WC run on Zn₃PdBa [Pm3̄m] finished: volume = 22.9 Å3/atom
SevenNet-l3i5 (machine-learned potential) run on AuCuCl6 [R-3] finished: volume = 23.7 Å3/atom
PBEsol run on Zr₃GeO₈ [I4̄2m], pressurized to 4.5 GPa finished: volume = 10.7 Å3/atom; vs expt.: Zr3GeO8 (I-42m) at ambient pressure: volume 10.91 Å³/atom (diffraction)
vdW-DF run on PdIrBa₂O₆ [Fm3̄m] finished: volume = 14.7 Å3/atom
r²SCAN-L run on InAuPd [I4mm], -2.25% axial strain in the [001] direction finished: volume = 18.1 Å3/atom
PBEsol run on W₂HfTa [Fm3̄m] finished: volume = 17.1 Å3/atom
HSE06 run on InBa₃O [Pm3̄m] finished: volume = 33.3 Å3/atom
optB88-vdW run on CsCl-type magnesium oxide finished: volume = 9.5 Å3/atom; vs expt.: MgO (Fm-3m): volume 9.33 Å³/atom (298 K, diffraction)
r2SCAN run on chromium nitride [I4/mmm], -3% axial strain in the [100] direction finished: volume = 8.8 Å3/atom; vs expt.: unstrained CrN (Fm-3m): volume 8.92 Å³/atom (diffraction)
HSE06 run on ordered Mg₀.₆Hg₀.₂Zn₀.₂S [R3m] finished: volume = 22.7 Å3/atom
HSE06 run on ordered ZrPtSn₀.₂₅Ge₀.₂₅Si₀.₅ [Pm], +1.2% axial strain in the [001] direction finished: volume = 19.7 Å3/atom
TM run on Pt₃Ta [Pm3̄m], -1% (110) biaxial strain finished: volume = 15.4 Å3/atom; vs expt.: unstrained Pt3Ta (Pmmn): volume 15.39 Å³/atom (diffraction)
PBEsol+D3(BJ) run on SnRbCsF₆ [P312] (remark: doubtful: it relaxed to a cell whose proportions differ from the given one's by over 8%) finished: volume = 20.2 Å3/atom
PBEsol run on ordered PbSe₀.₆Te₀.₄ [C2/m], pressurized to 1.5 GPa finished: volume = 29.5 Å3/atom
r2SCAN run on Cu3Ge [Pm-3m], at 9 GPa finished: volume = 11.8 Å3/atom
PBEsol run on Zn₂Ni₉Fe [P4/mmm] finished: volume = 10.8 Å3/atom